| Compound | Space group | Method | Volume [Å³/atom] | expt. |
|---|---|---|---|---|
| Li3AuS2 | R32 | r²SCAN | 21.9 | Li3AuS2 (Ibam): volume = 17.04 Å³/atom (153 K, diffraction) |
| Pt2VNiGe2 | P-4m2 | PBEsol | 14.6 | - |